DFT-HSE06 run on RaTiO3 (No. 57) finished: computed Eg (direct) = 5.64 eV, computed band gap in the presence of spin-orbit coupling = 5.55 eV, ρ = 6.29 g/cm3, signed distance to the hull of all other phases (positive above) = 31 meV per atom
DFT-HSE06 run on Sc3AsSe3 (I4132) finished: computed Eg (direct) = 0.55 eV, computed band gap in the presence of spin-orbit coupling = 0.40 eV
DFT-HSE06 run on GaTe (R3m) finished: computed Eg (direct) = 1.43 eV, computed band gap in the presence of spin-orbit coupling = 0.87 eV [observed: GaTe (P63/mmc): smallest direct gap 1.45 eV (film, optical transmission); GaTe (layered, C2/m): band gap 1.66 eV (300 K)]
DFT-HSE06 run on In4SnSe2S6 (No. 160) finished: computed Eg (direct) = 0.88 eV
DFT-HSE06 run on Zn3Be13O16 (No. 217) finished: computed Eg (direct) = 6.77 eV
DFT-HSE06 run on Mg5Ta4O15 (No. 143) finished: computed Eg (direct) = 5.50 eV
DFT-HSE06 run on PbGeO4 (No. 60) finished: computed Eg (direct) = 1.35 eV
DFT-HSE06 run on KAgTeS3 (No. 14) finished: computed Eg (direct) = 2.73 eV